Simulation summary

* Fe(C₃H₆O)₂(SCN)₂ in P1̄, #2: r2SCAN+rVV10 shifted to the HSE06 gap real part of the refractive index at 589 nm with the electric field 32° off the b axis 1.58, index of refraction at 589 nm for light polarized 18° from the c-axis 1.65, RI at 589 nm (vibration direction 13° from a) 1.99
* C8H2Cl2O4Zn in P21/c: HSE06 theoretical band gap 4.00 eV
* CaMgSiO₄ (calcium magnesium orthosilicate) in Pnma, #62: r2SCAN electron band mass 0.44 m₀
* ZnTlCsBr₄ in P2₁/m, #11: r2SCAN+rVV10 number of 5p electrons per cesium atom in filled states 6.0, DOS-weighted average of E − E_VBM over occupied Cs 5p states -6.96 eV, number of 6s electrons per thallium atom in filled states 2.0, DOS-weighted average of E − E_VBM over occupied Tl 6s states -3.34 eV, number of 6p electrons per thallium atom in filled states 0.8, number of 3d electrons per zinc atom in filled states 10
* Pd₂Mg₃La in P6/mmm, #191: r2SCAN unscreened free-carrier plasma energy ħω_p 3.81 eV, lowest bare plasma energy over all polarisations 3.23 eV, lowest plasmon energy 10.47 eV, localised surface plasmon Q factor (−ε_1/ε_2) for 633 nm light 0.93, solar-weighted absorptance of an optically thick sample 31 %, visible light transmission (VLT) through a 10 nm film 39 %
* PtPdCuSe₄ in Imma, #74: r2SCAN avg. Bader vol. (Cu) 15.9 Å3, avg. Bader vol. (Pd) 15.8 Å3, avg. Bader vol. (Pt) 17.7 Å3, avg. Bader vol. (Se) 23.5 Å3
* V₇Ti₅ in P3̄m1, #164: r2SCAN number of 3d electrons per titanium atom in filled states 2.9, barycentre of the filled part of the Ti 3d band referenced to the Fermi energy -0.97 eV, number of 3d electrons per vanadium atom in filled states 4.0, barycentre of the filled part of the V 3d band referenced to the Fermi energy -1.30 eV
* C₄H₁₂O₁₄P₂Zn in P1̄, #2: r2SCAN+rVV10 atomic volume 9.1 A^3/atom; vs experiment: volume = 9.63 Å³/atom (300 K, diffraction)